{"formula": "Ga4RhLa", "sg": "Cmcm, No. 63", "case": "(010) surface plane", "xc": "r2SCAN", "γ_surf [J m-2]": 1.10}
{"formula": "TiLi2SiO5", "sg": "Pnma, No. 62", "xc": "r²SCAN, of the electrons alone, at long wavelengths", "refractive index anisotropy (Δn)": 0.062, "index of refraction": 1.827}
{"formula": "PdScBC", "sg": "P4/nmm, No. 129", "xc": "r2SCAN", "shear modulus of elasticity [GPa]": 82, "E-modulus [GPa]": 212}
{"formula": "IrNaP", "sg": "P4/nmm, No. 129", "xc": "the Boltzmann equation for a metal (on r²SCAN's electron-phonon coupling, with PBEsol's spin-orbit correction)", "electron λ_mfp (300 K, r2SCAN, any SOC correction applied) [nm]": 1.8, "resistivity due to phonon scattering at 300 K, calculated with the r2SCAN functional and any correction for spin-orbit interaction [μΩ-cm]": 102.26, "ρ(300 K) for 8 nm × 8 nm wire (r2SCAN, SOC-corrected where applicable) [μΩ-cm]": 93.4, "electron momentum relaxation time at 300 K (Drude model) [fs]": 3.81, "maximum-to-minimum directional resistivity ratio from r2SCAN with any spin-orbit coupling correction": 2.63, "ρph(300 K) along the best-conducting direction (r2SCAN, SOC-corrected where applicable) [μΩ-cm]": 81.11}
{"formula": "Ti2La2O7", "sg": "Cmc21, No. 36", "xc": "HSE06", "calculated bandgap energy [eV]": 4.40, "experimental value": "Ti2La2O7 (monoclinic perovskite, P21): band gap = 3.8 eV"}
{"formula": "Cs2TeS2", "sg": "Cmc21", "xc": "r²SCAN+rVV10", "εs": 8.1}
{"formula": "MgCN2", "sg": "R-3m", "case": "temperature: 300", "xc": "r2SCAN", "max. principal κL (300 K, BTE, r2SCAN) [W/(m K)]": 28.25, "mean κ_lat at 300 K with no phonon–isotope scattering (r2SCAN phonon BTE) [W/(m K)]": 25.78, "fractional four-phonon contribution to the inverse lifetime of heat-carrying phonons at 300 K from Boltzmann transport theory at the r2SCAN level [%]": 26.2, "phonon mean-free-path at a normalised accumulated thermal conductivity of 0.5 at 300 K (Peierls–Boltzmann equation, r²SCAN) [nm]": 21.6, "BTE-calculated LTC along the a axis at 300 K using r2SCAN [W/(m K)]": 23.19, "lattice thermal conductivity along the b axis at 300 K (BTE, r2SCAN) [W/(m K)]": 23.19}
{"formula": "CdAg4Sr", "sg": "P-6m2, No. 187", "xc": "PBEsol", "volume per atom [Å^3/atom]": 21.5}
{"formula": "AuMgCuSiTe4", "sg": "I-4, No. 82", "case": "(110) surface plane", "xc": "r²SCAN+rVV10", "γ_surf [J m-2]": 0.52}
{"formula": "PrPd2Sn4", "sg": "Cmcm", "case": "(201) surface", "xc": "r²SCAN+rVV10", "WF [eV]": 4.17}
{"formula": "Sn3Ba2O8", "sg": "P21/m, No. 11", "case": "gap: HSE06, wavelength: 589, thickness: 500", "xc": "r2SCAN", "calculated Kane energy EP of the lowest direct interband transition [eV]": 0.16}
{"formula": "WCaO4", "sg": "I41/a, No. 88", "xc": "HSE06", "calculated Eg^dir [eV]": 5.66}
{"formula": "hexagonal La2O2S", "xc": "G0W0 with spin-orbit coupling", "calculated bandgap energy [eV]": 4.64}
{"formula": "NbSe2Br2", "sg": "P-1", "xc": "strained cells' stresses (r²SCAN+rVV10)", "longitudinal elastic modulus (AMSET input) [GPa]": 49}
{"formula": "ZnSiAsP", "sg": "I212121, No. 24", "xc": "HSE06 with spin-orbit coupling where it matters, averaged at 300 K, over all directions", "HSE06 mean hole effective mass mh* [m₀]": 0.467}
{"formula": "Al5As3Se3", "sg": "Pmm2, No. 25", "case": "gap: HSE06, wavelength: 589, thickness: 500", "xc": "r²SCAN+rVV10", "calculated Kane energy EP of the lowest direct interband transition [eV]": 0.02}
{"formula": "Li3Nb3TeO12", "sg": "P1", "xc": "r²SCAN, of the electrons alone, at long wavelengths", "refractive index anisotropy (Δn)": 0.037, "index of refraction": 2.198}
{"formula": "Cu2MnTi3Se8", "sg": "R-3m", "xc": "r2SCAN", "volume per atom [Å^3/atom]": 20.9}
{"formula": "ordered Hf0.75Zr0.25O2", "sg": "P1, No. 1", "xc": "r2SCAN", "BTE-calculated LTC along the a axis at 300 K using r2SCAN [W/(m K)]": 8.71, "lattice thermal conductivity along the b axis at 300 K (BTE, r2SCAN) [W/(m K)]": 10.12, "c-axis phonon thermal conductivity κph at T = 300 K (Boltzmann transport equation, r²SCAN meta-GGA) [W/(m K)]": 9.27, "phonon mean-free-path at a normalised accumulated thermal conductivity of 0.5 at 300 K (Peierls–Boltzmann equation, r²SCAN) [nm]": 52.5, "mean κ_lat at 300 K with no phonon–isotope scattering (r2SCAN phonon BTE) [W/(m K)]": 9.40, "fractional four-phonon contribution to the inverse lifetime of heat-carrying phonons at 300 K from Boltzmann transport theory at the r2SCAN level [%]": 3.0}
{"formula": "pyrochlore Y2Hf2O7", "sg": "Fd-3m", "xc": "G0W0 from r²SCAN", "G₀W₀ valence-band complexity factor": 1.8, "G0W0 hole effective mass along the lightest direction [m₀]": 1.22, "G₀W₀ quasiparticle hole mass in the direction of largest mass [m₀]": 1.22, "assured G₀W₀ valence-band complexity factor": 1.7, "assured G0W0 hole DOS effective mass [m₀]": 1.73}
{"formula": "MgSnO3", "sg": "Pnma", "xc": "HSE06", "calculated Eg^dir [eV]": 4.08, "calculated Eg (with SOC) [eV]": 4.07, "crystallographic density Dx [g/cm^3]": 5.81, "energy relative to competing phases [meV per atom]": 82, "experimental value": "MgSnO3 (phase not stated): optical gap = 3.38 eV (film, direct allowed, spray-deposited from 1:1 Mg:Sn solution, annealed at 500 C, Tauc plot)"}
{"formula": "Li5Mg2Ag5", "sg": "C2/m", "case": "(311) surface", "xc": "r2SCAN", "γ_surf [J m-2]": 0.74}
{"formula": "In4HgTe3", "sg": "P2/c, No. 13", "case": "(121) surface plane", "xc": "r²SCAN+rVV10", "WF [eV]": 4.31}
{"formula": "Li2Cs2GeO4", "sg": "P-1, No. 2", "xc": "r²SCAN, at 300 K with vibrations", "r2SCAN volume at 300 K including vibrational effects [Å^3/atom]": 17.11, "experimental value": "volume = 16.72 Å³/atom (diffraction)"}